compound & space group & case & functional & remark & result & measured \\
\hline
single Co adatom on Co(0001) with a 3:1 Co:Bi mixed surface layer & - & - & RPBE & not checked against measurements; the adatom is metastable, as it's lower once it enters or rearranges the surface; the added element's arrangement is assumed & lowest hopping diffusion barrier 0.605 eV; energy barrier for the exchange mechanism with a surface atom 0.551 eV & - \\
SiHI$_{2}$(ads) on TiSi(210) (Si-term., b < c < a) & - & - & rev-vdW-DF2 & this method missed its lab check; a bond is so stretched that an adsorbate may be little more than its pieces; some starts fell apart, so it may be short-lived & reaction energy to form it from the gases HI, SiH$_{4}$ and H$_{2}$ -3.39 eV & - \\
monoclinic HfO$_{2}$ & P2$_{1}$/c & O$_{i}$ defect, charge -2, atom: O with 3 Hf at 2.07 to 2.17 Å and 5 O at 2.34 to 2.60 Å, part of the defect & r2SCAN ΔSCF & such values missed their lab check & ΔE$_{B}$(O 1s) relative to the perfect-crystal O site average -1.52 eV; initial-state O 1s binding-energy shift with respect to the O site average in the pristine crystal -1.35 eV; final-state relaxation contribution to the O 1s BE shift from the perfect-lattice O site average -0.17 eV & - \\
surface step CCC* ⟶ C2* + C* on the silicon-terminated (112) facet of tetragonal MoSi$_{2}$ & - & - & rev-vdW-DF2 & - & TS bond distance of the cleaving C–C bond 2.03 angstrom; transition-state imaginary-mode wavenumber with immobile slab atoms, sign dropped 333 1/cm; net charge on the adsorbate at the saddle point (Bader partitioning) -3.99 e; ZPE(TS) − ZPE(reactant state) -0.08 eV & - \\
MgCo$_{6}$Ge$_{6}$ & P6/mmm & - & r2SCAN & - & lattice parameter a 5.015 angstrom; unit cell dimension c 7.621 angstrom & a = 5.071, c = 7.745 Å (diffraction) \\
amorphous InGaZnO4 of low density (5.53 g/cm³) & - & O atom (bonded to 2 In and 2 Zn; 2.51 Å from the defect) at interstitial H (charge -1; as H on metal; nearest metals Zn at 1.7 Å, In at 1.9 Å, Zn at 3.0 Å, Ga at 3.3 Å and Ga at 3.5 Å) & r2SCAN & not checked against measurements; a learned potential made the glass; usually not the lowest form at this charge; without the cell's charged background, about 0.2 eV higher per unit of positive charge; with the core hole its sign may differ & ΔE$_{B}$(O 1s, initial state) with respect to the pristine-film O average -0.42 eV; initial-state ΔBE(O 1s) vs. the same atom without the defect -0.51 eV & - \\
T-phase (P4mm) KNbO$_{3}$ (001) layer between two grounded Pd (001) contacts & - & 16 cation layers, NbO$_{2}$-terminated bottom and KO-terminated top, fcc Pd strained to match the film, abrupt interfaces, single domain, polarization up after spontaneous reversal from down & LDA on r2SCAN+rVV10 geometries & the same calculation in HSE06 missed its lab check; carriers spilled into the film in r2SCAN+rVV10, so barriers and fields reflect a pinned band edge, not the interface & Φ$_{n}$ (P pointing away from the interface) -0.15 eV; E$_{C}$ − E$_{F}$ at the interface that the polarisation points towards 0.28 eV; hole injection barrier at the electrode from which the polarization points away 1.68 eV; Φ$_{p}$ (P pointing toward the interface) 1.25 eV & - \\
isolated neutral Ne–Ti atom pair & - & lowest-energy spin-unrestricted solution found & scalar-relativistic MP2 & unlike r2SCAN's & net number of unpaired electrons at 2.6 Å 2; net number of unpaired electrons at 2.8 Å 2 & - \\
one Ru atom on free-standing pristine monolayer 1H-WSe2, at 4% biaxial tension & - & - & RPBE on r2SCAN+rVV10 geometries & the same calculation in r2SCAN+rVV10 missed its lab check & binding strength at the deepest site, measured from the isolated atom (positive if bound) 2.39 eV; energy at the penetration transition state, referenced to the free atom -1.41 eV & - \\
Si$_{28}$B$_{6}$P$_{4}$O$_{75}$ model of BPSG with three B and two P for every 14 Si & - & reaction P-O + HF → P-F + H-O of one molecule with one P-O bond, at one 1.57 Å bond picked for a low transition state and for a low product, with the attacked P bonded to 4 O, and the leaving O to 1 P and 1 Si at an angle of 151° to the bond, with the molecule beside it, before it reacts & r2SCAN+rVV10 & the glass is a bond-switching model & net Bader charge of the phosphorus atom under attack 3.80 e; net Bader charge on the departing O -1.59 e; Bader charge of the fluorine from the molecule -0.80 e; QTAIM charge of the transferred H atom 0.75 e & - \\
a-In$_{2}$O$_{3}$ & - & In atom (bonded to 6 O; 3.20 Å from the defect) at interstitial H (charge +1; as a hydroxyl; nearest metals In at 2.6 Å, In at 2.6 Å, In at 2.9 Å, In at 3.0 Å and In at 3.2 Å) & LAK on r2SCAN geometries & such values missed their lab check, which had only other elements; a learned potential made the glass & ¹¹⁵In quadrupolar coupling constant C_Q 109 MHz & - \\
H-terminated Si(100)-(2×1) (one H per dimer atom) & - & etch step (*Si)2(*SiH)SiH + HCl(g) → (*Si)2SiHCl + *SiH2 (HCl breaking the Si-Si dimer bond; doped with P; P in place of a subsurface Si, two bonds from the site), simulation cell of 1.18 nm² & transition-state theory on HSE06-D3(BJ)//r2SCAN+rVV10 & r2SCAN+rVV10 missed its lab check on barriers; a state is metallic, and so sensitive to the k-mesh; for very heavy doping, and the dopant's effect is uncertain by about 0.1 eV; its electronic state is in doubt & log10 of the reaction rate per free site in s⁻¹ from the gas phase at 1 Torr and 25 °C -14.9; log10 of the reaction rate per free site in s⁻¹ from the gas phase at 1 Torr and 250 °C -6.8; log10 of the reaction rate per free site in s⁻¹ from the gas phase at 1 Torr and 600 °C -2.3; decadic logarithm of the barrier-crossing rate constant in s⁻¹ from the adsorbed state at 25 °C -8.8; decadic logarithm of the barrier-crossing rate constant in s⁻¹ from the adsorbed state at 250 °C 0.3 & - \\
molybdenite (MoS$_{2}$) & P6$_{3}$/mmc & H$_{i}$–H$_{i}$ pair, 2H stacking, cell parameters taken from experiment, defect charge 0 & r2SCAN & such values missed their lab check, which had only other elements & initial-state S 2p core-level shift (CLS) in binding energy vs. pristine bulk, mean over 3 atoms 2.4 Å from the defect centre 0.02 eV; initial-state S 2p core-level shift (CLS) in binding energy vs. pristine bulk, mean over 3 atoms 2.5 Å from the defect centre 0.02 eV; initial-state Mo 3d core-level shift (CLS) in binding energy vs. pristine bulk, mean over 6 atoms 3.6 Å from the defect centre 0.02 eV; initial-state S 2p core-level shift (CLS) in binding energy vs. pristine bulk, mean over 2 atoms 4.0 Å from the defect centre 0.00 eV; initial-state Mo 3d core-level shift (CLS) in binding energy vs. pristine bulk, mean over 6 atoms 4.8 Å from the defect centre -0.03 eV & - \\
an isolated pair of neutral S and Cr atoms & - & lowest electronic state found, head-on collision, by centre-of-mass energy & scalar-relativistic MP2 & not checked against measurements & classical turning point at 1000 eV 0.4631 angstrom; classical turning point at 3000 eV 0.3049 angstrom & - \\
bare Cu(100) & - & ordered monolayer of the thiol C4H10S (R-SH → RS* + ½ H2, R = butyl), 5.26 molecules per nm², 2 per cell & rev-vdW-DF2 & not checked against measurements; without the metal adatoms that real thiolates bind & energy of reaction per attached molecule starting from the unfunctionalised substrate and the gas (negative if downhill) -1.65 eV; ΔE$_{rxn}$ per unit area (vs uncoated surface + gas, negative if exothermic) -8.7 eV/nm² & - \\
the aqueous cleavage of the Si-O bond of Si(OSiH3)(OH)2-OH (a cluster model of SiO2) by HF2⁻ & - & 3 further explicit waters, etchant at 1 mol/L, associative path & r2SCAN-D4/SMD//B3LYP-D4 & this method missed its lab check & ΔG of the product complex vs. separated reactants (25 °C) -8.8 kJ/mol & - \\
the reaction Co(acac)3(g) + AlI3(g) + 15/2 H2(g) → CoAl(s) + 6 CO(g) + 3/2 I2(g) + 9 CH4(g) & - & acac: acetylacetonate & ωB97M(2) with measured sublimation enthalpies and rev-vdW-DF2's formation energy of the solid & the same calculation in ωB97M-V missed its lab check & reaction enthalpy ΔH at T = 298 K 0.52 eV & - \\
cubic AlSb & - & As$_{Al}$ defect, neutral defects at 1e20 cm⁻³ & r2SCAN + T-matrix and Boltzmann transport & this method missed its lab check & κ$_{L}$ (300 K, defect mass perturbation only) 46.7 W/m·K; phonon thermal conductivity at 300 K with defect-induced force-constant changes but no mass difference 22.4 W/m·K & - \\
Co substituting for Ir at the Σ5 (310)[001] symmetric tilt grain boundary in IrAl with the CsCl structure & - & solute on the roomiest Ir site, 0.85 nm² of boundary per solute atom & r2SCAN & not checked against measurements & segregation energy E$_{seg}$ (zero: solute substituting in bulk IrAl, negative: bound) 0.80 eV & - \\
monoclinic ZrO$_{2}$ & P2$_{1}$/c & O$_{i}$–O$_{i}$ pair, charge +1, spin 1/2, about C1 symmetry, nucleus: Zr with 8 O at 2.05 to 2.83 Å, 2.83 Å from the atom with the most spin & DD-PBE0 on HSE06 geometries & the isotropic part lacks core polarization & ⁹¹Zr dipolar hyperfine term T (A∥ = a$_{iso}$ + 2T) -2.53 MHz & - \\
interstitial H near the interface of amorphous Al2O3 on amorphous InGaZn4O7 & - & 3.9 Å into the amorphous InGaZn4O7 from interface 2, bonded to 1 O at charge +1, bonded to 1 In + 1 Zn at charge -1, Fermi level at the VBM of amorphous InGaZn4O7, against H2 molecules & r2SCAN & one site in one model; not checked against measurements & defect formation energy in charge state 0 2.11 eV & - \\
V$_{3}$CAs & Cmcm & r²SCAN geometry, a < c < b setting & HSE06 & - & ρλ along the a axis at constant λ 11.8 ×10⁻¹⁶ Ω m²; product of bulk resistivity and electron mean free path for current along b, with constant mean free path 17.6 ×10⁻¹⁶ Ω m²; (ρ₀λ)_c, constant mean free path 11.3 ×10⁻¹⁶ Ω m²; product of bulk resistivity and electron mean free path ρ$_{0λ}$ (constant λ, conductivity averaged over directions) 13.0 ×10⁻¹⁶ Ω m² & - \\
SrTiO$_{3}$–BaTiO$_{3}$ perovskite superlattice with (001) orientation & - & 1 and 3 cation planes in turn, stress-free, space group Cm & r2SCAN+rVV10 & not checked against measurements & maximum displacement of oxygen atoms from their ideal sites 0.10 angstrom & - \\
AlN(0001), with three F for every four top Al atoms & - & etch step *AlF + *N + HF(g) + H2O(g) → *AlF-F + *N-H + H2O(g) (HF splitting its H-F bond over AlF and N, with H2O as the proton's relay), initial N–Al bond lengths of 1.91, 1.93, 1.94 and 1.95 Å for one N at the site, 1.00 nm² cell & HSE06-D3(BJ)//r2SCAN+rVV10 & not checked against measurements; a better way to the gas may need less; other bonds change too; the polar slab has an unscreened field; the product isn't quite the equation's & energy required to desorb the volatile reaction product 2.52 eV & - \\
a-In–Ga–Zn–O with cation ratio In:Ga:Zn = 2:1:1 & - & O atom (bonded to 2 In and 1 Zn; 2.91 Å from the defect) at an O vacancy (charge 0; the missing O was bonded to 2 In and 2 Zn; nearest metals In at 1.3 Å, In at 1.8 Å, Zn at 2.3 Å, Zn at 2.7 Å and Ga at 3.5 Å) & LAK on r2SCAN geometries & such values missed their lab check; a learned potential made the glass; includes a lasting rearrangement of the glass & ¹⁷O quadrupolar coupling constant C_Q 3.37 MHz & - \\
wurtzite Al0.67Sc0.33N with Ca on 2.08% of the cation sites and Si on 2.08% of the cation sites & - & stress-free, one quasi-random Al30Sc16SiCaN48 cell, single domain & LDA & not checked against measurements & C$_{11}$ 301 GPa; C$_{12}$ 154 GPa; C$_{13}$ 140 GPa; C$_{33}$ 188 GPa; C$_{44}$ 99 GPa & - \\
B-doped wurtzite AlN with B on 4.17% of cation sites & - & (0001) layer under equibiaxial strain of +3%, one Al$_{46}$B$_{2}$N$_{48}$ special quasi-random cell, domain-wall-free polarity inversion through the h-BN-like layered structure & LDA & not checked against measurements & polarization switching barrier 207.3 meV per formula unit; energy of the switched state relative to the initial state, with the dopant sites unchanged 0.0 meV per formula unit & - \\
isolated neutral Rb–Ru atom pair & - & pair energy minus the sum of the isolated-atom energies, lowest state found & scalar-relativistic LDA & not checked against measurements & interatomic potential at 0.3 Å 9901.1 eV; interatomic potential at 0.35 Å 6658.2 eV; interatomic potential at 0.4 Å 4719.6 eV; interatomic potential at 0.45 Å 3352.4 eV; interatomic potential at 0.5 Å 2391.8 eV; interatomic potential at 0.6 Å 1319.3 eV & - \\
clean Si(001)-2x1, one As in the nearest non-bonded like site of the top layer & - & reaction PH3(g) → PH2* + H* (dissociative adsorption) at the two atoms of one dimer (bare Si and bare Si), A = 2.36 nm² per surface cell & HSE06-D3(BJ)//r2SCAN+rVV10 & r2SCAN+rVV10 missed its lab check on barriers & ΔE$_{TS}$ with reactants at infinite separation as reference -0.61 eV; E$_{a}$,rev 1.87 eV & - \\
gas-phase electron-impact dissociative ionization CuBr$_{2}$ + e⁻ → Br⁺ + CuBr + 2e⁻ & - & - & r2SCAN-D4//ωB97X-D3(BJ) & not checked against measurements; the double hybrid and the other functionals disagree & thermochemical threshold E$_{th}$(0 K) 14.61 eV & - \\
isolated neutral Cl–Tl atom pair & - & lowest-energy spin-unrestricted solution found & scalar-relativistic r2SCAN & - & expectation value of the S² operator with the atoms 1.3 Å apart 0.00; expectation value of the S² operator with the atoms 1.4 Å apart 0.00; expectation value of the S² operator with the atoms 1.5 Å apart 0.00; expectation value of the S² operator with the atoms 1.6 Å apart 0.00; expectation value of the S² operator with the atoms 1.8 Å apart 0.00; expectation value of the S² operator with the atoms 2 Å apart 0.00 & - \\
acid ionization of [WO(C$_{4}$H$_{4}$O$_{6}$)(OH)$_{2}$(H$_{2}$O)] to [WO$_{2}$(C$_{4}$H$_{4}$O$_{6}$)(OH)]⁻ and H⁺ with loss of H$_{2}$O in aqueous solution & - & ligand, in any protonation state: L-tartrate & ωB97M-V/C-PCM//B3LYP-D4 with no outer waters and a literature proton hydration energy & the same calculation in ωB97M-V/SMD missed its lab check & acid dissociation constant (pKa) at 25 °C -3.7 & - \\